DFT results

YSb3Se6 (P21/m)
functional: r2SCAN+rVV10
cell volume per atom: 27.7 Å^3/atom

Ta4MoC4 (I4/m)
functional: r²SCAN
cell volume per atom: 11.9 Å^3/atom

Al2SiTe (Pna21)
functional: r²SCAN
cell volume per atom: 26.4 Å^3/atom

AuSrO2 (C2/m)
functional: HSE06
cell volume per atom: 15.8 Å^3/atom

Ga2PdEr (Cmcm)
functional: r²SCAN
cell volume per atom: 17.9 Å^3/atom

AlCuTeSe (I212121)
functional: r2SCAN+rVV10
cell volume per atom: 24.1 Å^3/atom

Sn2AuLa (P4/nmm)
functional: r²SCAN
cell volume per atom: 26.4 Å^3/atom

RhFe3Ti4 (P4/mmm)
functional: r²SCAN
cell volume per atom: 13.6 Å^3/atom

PdBaGe3 (I4mm)
functional: r²SCAN
cell volume per atom: 21.8 Å^3/atom

Mn4N3 (P4/mmm)
functional: r²SCAN
cell volume per atom: 10.1 Å^3/atom

Ga2Fe3Mn3 (P-4m2)
functional: r²SCAN
cell volume per atom: 13.1 Å^3/atom

InVO2 (C2/m)
functional: r2SCAN+U
cell volume per atom: 13.0 Å^3/atom

TaGe2 (P6222)
functional: r²SCAN
cell volume per atom: 16.0 Å^3/atom
measured: volume 15.79 Å³/atom (diffraction)

Co7Ge (Pmm2)
functional: r²SCAN
cell volume per atom: 11.0 Å^3/atom

CoAc3O6 (Cmc21)
functional: r²SCAN
cell volume per atom: 17.4 Å^3/atom

In4Nd3Li2 (C2/m)
functional: r²SCAN
cell volume per atom: 25.9 Å^3/atom

ScPdGa (Pnma)
functional: r²SCAN
cell volume per atom: 17.2 Å^3/atom

Zr3TiO (Pm-3m)
functional: r²SCAN
cell volume per atom: 17.9 Å^3/atom

V3Mo2B6 (Cmmm)
functional: r²SCAN
cell volume per atom: 9.2 Å^3/atom

ScLiO2 (R-3m)
functional: r²SCAN
cell volume per atom: 10.1 Å^3/atom

InAsO3 (R3m)
functional: r²SCAN
cell volume per atom: 15.6 Å^3/atom

CePd2GaSi (P4/nmm)
functional: r²SCAN
cell volume per atom: 18.4 Å^3/atom

FeTbGe2 (P21/m)
functional: r²SCAN
cell volume per atom: 18.3 Å^3/atom

mullite-type Al4Bi2O9
functional: r²SCAN
cell volume per atom: 11.9 Å^3/atom
measured: volume 11.91 Å³/atom (diffraction)